Q: What does PW91 give for SrGa2Al2 (#12)?
A: The density of states within about 0.4 eV of the Fermi level is 0.257 states/eV per atom.

Task: estimate the PBE0@PBE result for orthorhombic BaGeO3 (001) (d_slab = 6.4 Å) (remark: doubtful: the k-mesh, or the interpolation on it, may be too coarse).
Answer: calculated band gap 5.91 eV

Task: estimate the PET-OMAD-S (machine-learned potential) result for Ru2Ir (001) (#12) (d_slab = 12.5 Å).
Answer: surface energy 3.28 J/m²

Task: estimate the GGA-PBEsol result for the (001) surface of rock-salt ScN (Fm-3m) (13.5 Å film).
Answer: work function 3.33 eV

Task: estimate the vdW-DF2 result for a neutral vacancy on the molybdenum sublattice in a sheet of MoSe2 (biaxial strain ε∥ = -1%, cell size 36 atoms) (remark: doubtful: the moment doesn't fit the electron count, so bands are partly filled on this k-mesh).
Answer: net spin moment of the cell 1.61 μB and largest spin moment on one atom 0.123 μB

Task: estimate the GGA-PBEsol result for MnCoPdNi (Pmm2) (remark: without LO-TO splitting).
Answer: highest zone-center phonon frequency 258 cm⁻¹

Task: estimate the AM05 result for a neutral Mg vacancy in half-Heusler LiMgBi (F-43m) (24-atom cell, from the pure elements).
Answer: formation energy 1.82 eV

Q: What does DFT-LDA give for C15 ScNi2?
A: The density of states within about 0.4 eV of the Fermi level is 0.783 states/eV per atom.

Task: estimate the PBE+D3(BJ) result for a sheet of BiSbSTe2 (R3m) (2 layers).
Answer: cleavage energy 0.53 J/m²

Task: estimate the PBE+D3 result for a sheet of Al2PbGeI2 (P3m1) (2 layers) (remark: doubtful).
Answer: cleavage energy 0.34 J/m²

Task: estimate the HSE06 hybrid DFT result for the (100) surface of InGaAlAs3 (Imm2) (8.3 Å film).
Answer: calculated smallest direct gap 1.757 eV

Task: estimate the MACE-MPA-0 (machine-learned potential) result for CoNiSi2 (010) (#26) (d_slab = 11.7 Å).
Answer: surface energy 2.96 J/m²

Q: What does r2SCAN meta-GGA give for an antimony-on-selenium substitution (next to 1 Hg and 3 Mg) in ordered Mg0.5Hg0.5Se (#156) (dopant: Sb, 12.5%)?
A: The lattice constant a is 4.335 Å, the lattice constant c is 7.067 Å, the mean distance from the doped site to its 4 nearest neighbours is 2.762 Å and the change in volume per atom is 3.113 %.

Task: estimate the GGA-PBEsol result for a neutral vacancy on the titanium sublattice in Ti2NbTa2C5 (#12) (30-site supercell).
Answer: density of states within about 0.4 eV of the Fermi level 0.264 states/eV per atom

Task: estimate the MACE-MPA-0 (machine-learned potential) result for a neutral gallium self-interstitial in GaBAsSb (#160) (28-atom supercell, elemental reference states).
Answer: formation energy 1.51 eV

Q: What does SCAN give for a hafnium-on-lanthanum substitution in rhombohedral LaAlO3 (#167) (substituted fraction x = 1/8)?
A: The calculated widest gap near the Fermi level is 4.621 eV and the calculated gap between filled and empty levels is 0.000 eV.
Experimentally, undoped LaAlO3 (R-3c) has a band gap of 5.6 eV (single crystal, optical measurement).